HSE06@PBE run on tetragonal Na2TaNbO6 [P4/mmm] finished: theoretical band gap = 3.59 eV
HSE03 run on tetragonal lead metastannate (PbSnO3) [P4mm] finished: theoretical band gap = 2.40 eV; vs measured: PbSnO3 (Fd-3m): band gap 2.8 eV (powder, UV-vis diffuse reflectance)
r2SCAN+D3(BJ) run on CsCl-type cesium auride, +2.4% strain applied along the [001] axis finished: theoretical band gap = 1.24 eV; vs measured: unstrained CsAu (Pm-3m): optical gap 2.6 eV (optical absorption)
r²SCAN run on PbSi3C6 [R3m] finished: theoretical band gap = 0.00 eV